DFT results

When unstrained InSb (zinc blende, F-43m) is measured, the highest zone-centre phonon is 180 cm⁻¹ (Raman spectroscopy). According to PBE+D3(BJ), zinc-blende InSb (F-43m) (+1% uniaxial strain along [001]) (remark: without LO-TO splitting) has a highest-frequency Γ mode without LO–TO splitting of 173 cm-1. At the DFT-PBE level, MgSc6HfO12 (C2) (-1% biaxial strain in the (001) plane) shows a volume of 14 A^3/atom. At the DFT-PBEsol level, Ta2Si2CGe3 (Cmm2) (at 4 GPa) shows a near-Fermi-level density of states (DOS, window half-width ≈ 0.4 eV) of 0.401 states/eV per atom. Experiment gives unstrained SiC (4-layer polytype, P63mc) an electronic permittivity of 6.78 (along c, fit to measured refractive indices). At the DFT-PBE level, 4H-SiC (P63mc) (-0.75% biaxial strain in the (0001) plane) shows a lowest q = 0 optical phonon frequency ν_opt (minus sign if imaginary) of 190.7 cm-1 and an average ε∞ of 7.096. According to DFT-r2SCAN, LiNa2CuSe2 (#187) (biaxial ε∥ = +1%, (0001) plane) has a strain energy Es of 1.493 meV atom⁻¹ and a mean in-plane normal stress in the tension-positive convention of 1.179 GPa. According to DFT-PBEsol, In2GaAlS6 (R3) has a calculated E_gap of 1.0 eV. At the DFT (LDA) level, Sn2Ge5Si (#121) (biaxial ε∥ = +1%, (001) plane) shows a strain energy Es of 1.778 meV atom⁻¹ and a mean in-plane normal stress in the tension-positive convention of 1.163 GPa. At the DFT-r2SCAN level, Pt2Pd3Ge2Sn3 (#156) (pressure: 4 GPa) shows a unit cell dimension a of 4.042 Å, a cell length c of 13.70 Å, a theoretical density of 10.37 g/cm³, a ⟨dNN⟩ of 2.589 Å, a minimum first-shell distance around Pd of 2.488 Å and a longest Pd bond length in the first coordination shell of 2.858 Å. At the DFT-PBE level, a sheet of WMo2S4TeSe (remark: doubtful) shows a conduction band minimum below the vacuum level of 3.6 eV. At the r²SCAN+rVV10 level, WMoS4 (#187) shows a volume of 18 A^3/atom. At the DFT-PBE level, LaBiS3 (P3m1) shows a Voigt–Reuss–Hill shear modulus of 14.42 GPa, an E_Hill of 39.68 GPa, an elastic tensor component C11 of 75.55 GPa, an elastic tensor component C12 of 48.12 GPa and an elastic tensor component C13 of 44.60 GPa. According to DFT-PBE, VCrSe2 (#12) (biaxial ε∥ = +1%, (001) plane) has a longest Se bond length in the first coordination shell of 2.687 Å and an out-of-plane strain normal to (001) of -1.030 %. In experiments on CdTe (sphalerite, F-43m), the Debye temperature is 163 K (0 K). In experiments on CdTe (zincblende, F-43m), the Poisson's ratio is 0.41, the longitudinal speed of sound is 3.35 km/s and the transverse speed of sound is 1.7 km/s (300 K). According to DFT-PBE, wurtzite CdTe (#186) has an elastic tensor component C33 of 62.24 GPa, an elastic tensor component C44 of 10.86 GPa, a ν (Hill average) of 0.339, a polycrystalline longitudinal sound velocity of 3.108 km s⁻¹, a vt (polycrystal) of 1.535 km s⁻¹ and a Debye characteristic temperature from elastic data of 154.5 K. According to optB88-vdW, a 2D form of PdTe2 (both in-plane lattice constants changed by +2%) has an ionization potential (IP) of 5.3 eV. In experiments on Fe3Se4 (C2/m), b = 3.53 Å (diffraction, on the paper's own axes). In experiments on unstrained Fe3Se4 (monoclinic, pseudo NiAs type, C2/m), the density is 6.52 g/cm³ (powder, 293 K, X-ray density from cell, neutron diffraction). According to DFT-PBEsol, Fe3Se4 (#12) (biaxial ε∥ = -1.6%, (010) plane) has a unit cell dimension a of 11.70 Å, a length of lattice vector b of 3.467 Å, a cell length c of 5.848 Å, a theoretical density of 7.582 g/cm³, a ⟨dNN⟩ of 2.342 Å and a minimum first-shell distance around Se of 2.316 Å. At the DFT-r2SCAN level, NiAl2 (#164) (biaxial ε∥ = +1%, (0001) plane) shows a unit cell dimension a of 2.797 Å, a cell length c of 6.035 Å, a theoretical density of 4.574 g/cm³, a ⟨dNN⟩ of 2.459 Å, a minimum first-shell distance around Al of 2.459 Å and a longest Al bond length in the first coordination shell of 2.459 Å. At the DFT-PBEsol level, CdCr2Se4 spinel shows a Voigt–Reuss–Hill shear modulus of 25.62 GPa, an E_Hill of 69.06 GPa, an elastic tensor component C11 of 98.70 GPa, an elastic tensor component C12 of 64.15 GPa, an elastic tensor component C44 of 33.36 GPa and a highest spin magnetic moment among all atomic sites of 2.795 μ_B. Experiment gives ScAlO3 (Pnma) a transverse speed of sound of 4.86 km/s (polycrystal, bulk density 4.15 g/cm3). Experiment gives ScAlO3 (perovskite, Pnma) a longitudinal speed of sound of 10.08 km/s (isotropic aggregate). According to DFT-PBE, ScAlO3 (#155) has an elastic tensor component C33 of 310.4 GPa, an elastic tensor component C44 of 94.42 GPa, a ν (Hill average) of 0.283, a polycrystalline longitudinal sound velocity of 9.269 km s⁻¹, a vt (polycrystal) of 5.095 km s⁻¹ and a Debye characteristic temperature from elastic data of 776.9 K. At the PBE0@PBE level, GaAl2P3 (#119) shows a calculated E_gap of 2.9 eV. At the PET-MAD-S 1.6 (machine-learned potential) level, LaAlSe3 (#167) shows a volume of 24 A^3/atom. Measurements on unstrained Mg2Pb (Fm-3m) find a volume of 26.38 Å³/atom (293 K, diffraction). At the PET-OMat-S (machine-learned potential) level, antifluorite Mg2Pb (ε_[110] = -2%, uniaxial) shows a volume of 27 A^3/atom. At the vdW-DF-C09 level, Ru5Ir (#155) (ε_[11-20] = -2%, uniaxial) shows a volume of 13 A^3/atom. According to PET-OMAD-S (machine-learned potential), In6PN5 (P31m) has a Voigt–Reuss–Hill shear modulus of 45.10 GPa, an E_Hill of 119.7 GPa, an elastic tensor component C11 of 179.9 GPa, an elastic tensor component C12 of 89.08 GPa, an elastic tensor component C13 of 75.04 GPa and an elastic tensor component C33 of 200.1 GPa. According to DFT-PBEsol, Li2Fe3TeO8 (#186) has a magnetic moment of 0.9 μB per atom. At the DFT-r2SCAN level, MgZn4O5 (#119) (-2.25% [001] uniaxial strain, lateral dimensions fixed) shows a ⟨dNN⟩ of 1.957 Å, a minimum first-shell distance around O of 1.944 Å and a longest O bond length in the first coordination shell of 1.965 Å. According to DFT-PBEsol, Zn2Hg3SeTe4 (#44) has a volume of 31 A^3/atom. At the PET-MAD-S 1.6 (machine-learned potential) level, Sn2CGe (Cm) shows a Debye characteristic temperature from elastic data of 313.1 K. According to DFT-r2SCAN, In3PAs2 (#25) ((001) biaxial strain, ε∥ = +2%, ε⊥ = 0) has a strain energy Es of 8.905 meV atom⁻¹ and a mean in-plane normal stress in the tension-positive convention of 2.476 GPa. At the SevenNet-l3i5 (machine-learned potential) level, ZrVN2 (#164) shows a heat of formation of -1.1 eV atom⁻¹. According to DFT-r2SCAN, Ag3AsS3 (#161) has a me* of 0.47 m_e. At the DFT-PBE level, TaHf2NbSi4 (#47) shows a near-Fermi-level density of states (DOS, window half-width ≈ 0.2 eV) of 0.469 states/eV per atom. According to DFT-PBEsol, K2MgH4 (#139) (biaxial ε∥ = +1.2%, (001) plane) has a calculated lowest direct band-gap energy E_dir of 3.720 eV.